DFT results

Crystal; Symmetry; Case; Method; Volume [Å³ per atom]; observed
Mg8S5Se2Te; P3m1; -; PET-OMat-S (machine-learned potential); 25.3; -
CdSc₂HfO₆; P-6m2, #187; -; PBEsol; 13.2; -
WMo₂TaSe₈; P3m1, #156; -; HSE06+D3(BJ); 19.3; -
SrLa₂Cu₃Ag₃; P-62m, #189; -1.6% strain applied along the [11-20] axis; r²SCAN; 23.3; -
MoOBr₂; C2/m, #12; (100) in-plane biaxial strain of +1.2%; r2SCAN+rVV10; 21.7; -
Ti₈ZnC₄; I4/m, #87; -; PET-OMAD-S (machine-learned potential); 13.0; -
Al2B3N3As2; R3m; -; vdW-DF2; 12.2; -
V₃GaN; Cmcm, #63; -; HSE06; 11.6; -
Pd₃AuSn₂Sb₆; R-3, #148; -; PBEsol; 23.1; -
tetragonal CaWO₄; -; +1.5% strain applied along the [001] axis; PBEsol; 12.9; unstrained CaWO4 (I41/a): volume 13.04 Å³/atom (298 K, diffraction)
Al₃P₂As; C2/c, #15; -; r²SCAN; 16.7; -
SrAu₄As₄; I4/m, #87; -; PET-MAD-S 1.6 (machine-learned potential); 23.1; -
WCd12; Im-3; -; r²SCAN; 21.6; -
Ni3In; P63/mmc; -; r²SCAN; 12.7; -
CO₂; Pbcn, #60; 6 GPa; rVV10; 11.0; CO2 (Pa-3) at ambient pressure: volume 14.82 Å³/atom (150 K, diffraction)
Ga2AlPAs2; Imm2; -2% biaxial strain in the (010) plane; LDA; 21.0; -
PtCd₁₅; P-6m2, #187; -; r²SCAN; 20.5; -
TiSi₂O₆; C2, #5; +1.2% strain applied along the [010] axis; LDA; 13.9; -
C₂Cl₄N₃P; Cmcm, #63; (010) in-plane biaxial strain of +0.75%; rVV10; 19.2; -
SrO₆Br₂; C2/c, #15; -; r²SCAN; 16.4; -
MgHg₅Se₆; R32, #155; -; r²SCAN; 29.0; -
Ca₈Ni₃Pt; Pm, #6; -; r²SCAN; 29.3; -
Li₃GdSb₂; P-3m1, #164; -; PBEsol; 20.9; -
EuMg2AgSi; I4mm; -; PBEsol; 21.9; -